First-principles data

Q: What does HISS+SOC give for AlAsS4 (I-4)?
A: The volume per atom is 24.1 Å3/atom.

Task: estimate the MACE-MPA-0 (machine-learned potential) result for Cr5NiTe8 (No. 10) (-1.5% biaxial strain in the (001) plane).
Answer: volume per atom 23.6 Å3/atom

Task: estimate the r2SCAN result for Cu2GeP2 (No. 122).
Answer: volume per atom 16.3 Å3/atom

Q: What does rev-vdW-DF2 give for Sb3Te4 (R-3m) (at 4.5 GPa)?
A: The volume per atom is 29.7 Å3/atom.

Q: What does HSE06+D3 give for C6H3Cl3 (No. 15) (at 4 GPa)?
A: The volume per atom is 12.1 Å3/atom.

Q: What does MACE-MPA-0 (machine-learned potential) give for FeRe7 (No. 225)?
A: The volume per atom is 14.7 Å3/atom.

Q: What does PBEsol give for AsC2SeTi4 (No. 187)?
A: The volume per atom is 13.0 Å3/atom.

Task: estimate the r2SCAN result for Ag8SF6 (R-3).
Answer: volume per atom 15.9 Å3/atom

Task: estimate the rVV10 result for C4H4I2HgN2 (C2/c).
Answer: volume per atom 16.7 Å3/atom

Q: What does MACE-MPA-0 (machine-learned potential) give for FeSn4 (P4/mcc) (+0.5% biaxial strain in the (001) plane)?
A: The volume per atom is 23.5 Å3/atom.

Task: estimate the PET-OMat-S (machine-learned potential) result for α-O4Sr2V (No. 139).
Answer: volume per atom 13.9 Å3/atom
As measured, it has a volume of 13.22 Å³/atom (diffraction).

Task: estimate the MACE-MPA-0 (machine-learned potential) result for Ru2NiCuAl2 (P4mm) (+1% uniaxial strain along [100]).
Answer: volume per atom 12.9 Å3/atom

Q: What does PET-OMat-S (machine-learned potential) give for LaZn2GaAl (Imm2) (at 4 GPa)?
A: The volume per atom is 19.1 Å3/atom.

Q: What does MACE-MPA-0 (machine-learned potential) give for Co4Ge4TiZr3 (No. 6)?
A: The volume per atom is 15.3 Å3/atom.

Task: estimate the HSE12 result for Ba3Cu6Ge2Si (No. 12).
Answer: volume per atom 22.2 Å3/atom

Task: estimate the HSE06 result for BeCd3S4 (No. 121).
Answer: volume per atom 22.1 Å3/atom